{"formula": "KNaMg₂Si₄O₁₀F₂", "sg": "C2/m", "xc": "B3LYP", "volume [Å³/atom]": 12.5, "measured": "volume 12.02 Å³/atom (diffraction)"}